| compound | space group | case | method | volume [Å³/atom] | observed |
|---|---|---|---|---|---|
| La2AlInO6 | R-3 | - | r²SCAN | 12.4 | - |
| CaO₂ | Cmcm, #63 | +3% (001) biaxial strain | PBEsol | 14.6 | - |
| AgAu₂Cu₂ | C2/c, #15 | +0.75% (001) biaxial strain | EAM (force field) | 15.2 | - |
| InAlP2 | I-42d | -1.5% biaxial strain in the (001) plane | HSE06 | 22.5 | - |
| ordered GaSe₁.₇₅S₀.₂₅ | P1, #1 | - | PET-OMAD-S (machine-learned potential) | 23.9 | - |
| α-GaN | - | +2% (10-10) biaxial strain | GFN1-xTB (tight binding) | 13.3 | unstrained GaN (P63mc): volume 11.52 Å³/atom (diffraction) |
| Zn₂AgY₃ | P4/mmm, #123 | - | HISS | 23.5 | - |
| InSc₂N₃ | I4/mmm, #139 | +2.25% (001) biaxial strain | PBEsol | 12.0 | - |
| beta-InSe | P63/mmc | -1% uniaxial strain along [1-100] | rVV10 | 30.7 | - |
| CdIn2PbAs4 | I-42m | - | SG4 | 28.8 | - |
| Au₃K₃P₂ | R-3m, #166 | - | PBEsol | 25.9 | - |
| ordered GaP₀.₄As₀.₄Sb₀.₂ | Imm2, #44 | - | PBEsol | 22.6 | - |
| Cr₃VB₂ | Fmm2, #42 | -0.8% strain applied along the [001] axis | r²SCAN+rVV10 | 9.4 | - |
| ordered KLiSe₀.₅Te₀.₅ | P4mm, #99 | +1.2% strain applied along the [110] axis | r²SCAN+D3(BJ) | 26.5 | - |
| ordered AgGaTe₀.₅S₁.₅ | C2, #5 | - | MACE-MPA-0 (machine-learned potential) | 24.4 | - |
| Au₂SrGe₂ | I4/mmm, #139 | - | MACE-MPA-0 (machine-learned potential) | 22.8 | volume 21.05 Å³/atom (diffraction) |